{"compound": "CsAuSe3(010)", "space_group": "C2/c", "system": "13.1 Å thick", "method": "LDA", "CBM depth below vacuum [eV]": 3.9}
{"compound": "IrSiTe(100)", "space_group": "P21/c", "system": "5.8 Å thick", "method": "PBEsol", "CBM depth below vacuum [eV]": 5.1}
{"compound": "AgHg2AlS4", "space_group": "I-42m", "system": "(100) surface, 11.5 Å film", "method": "PBEsol", "CBM depth below vacuum [eV]": 5.0}
{"compound": "CsRbAuP", "space_group": "Ama2", "system": "(010) surface, 19.0 Å film", "method": "PBEsol", "CBM depth below vacuum [eV]": 2.0}
{"compound": "AsP5", "system": "sheet", "method": "r2SCAN", "remark": "doubtful", "CBM depth below vacuum [eV]": 4.1}
{"compound": "BaAu2SiSe4(001)", "space_group": "I222", "system": "12.4 Å thick", "method": "PBEsol+D3(BJ)", "CBM depth below vacuum [eV]": 3.9}
{"compound": "HfSnPtSe6", "system": "Pb substituting for Sn in a sheet, 1 in 4", "method": "HISS", "CBM depth below vacuum [eV]": 5.3}
{"compound": "CuV2F12", "space_group": "P-1", "system": "sheet, number of layers: 2", "method": "LDA", "CBM depth below vacuum [eV]": 7.9}
{"compound": "cuprite (cuprous oxide)", "system": "(311) surface, 6.4 Å thick", "experimental value": "Cu2O (cuprite, Pn-3m): electron affinity 3.2 eV", "method": "r²SCAN+D4", "CBM depth below vacuum [eV]": 4.0}
{"compound": "Sn2Se3", "space_group": "R-3c", "system": "(0001) surface, 6.5 Å film", "method": "vdW-DF-cx", "CBM depth below vacuum [eV]": 4.3}
{"compound": "ordered Hg0.5Zn0.5Se", "system": "(100) film, ~11 Å slab cut parallel to {10-10} of the hexagonal parent structure, with S occupying the outermost Se sites", "method": "r2SCAN", "CBM depth below vacuum [eV]": 4.6}
{"compound": "CaCoF4(101)", "space_group": "I41/a", "system": "9.4 Å thick", "method": "HISS", "CBM depth below vacuum [eV]": 0.9}
{"compound": "Cs2KRhCl6(110)", "space_group": "Fm-3m", "system": "7.4 Å thick", "method": "HSE06", "CBM depth below vacuum [eV]": 3.1}
{"compound": "In3P2Sb(110)", "space_group": "Cmc21", "system": "4.2 Å thick", "method": "LDA", "CBM depth below vacuum [eV]": 3.7}
{"compound": "In3AlN3P(010)", "space_group": "Cm", "system": "10.7 Å thick", "method": "HSEsol", "CBM depth below vacuum [eV]": 4.0}
{"compound": "AgCoF4(010)", "space_group": "Cmmm", "system": "10.9 Å thick", "method": "HSE06", "remark": "not the ground state", "CBM depth below vacuum [eV]": 5.9}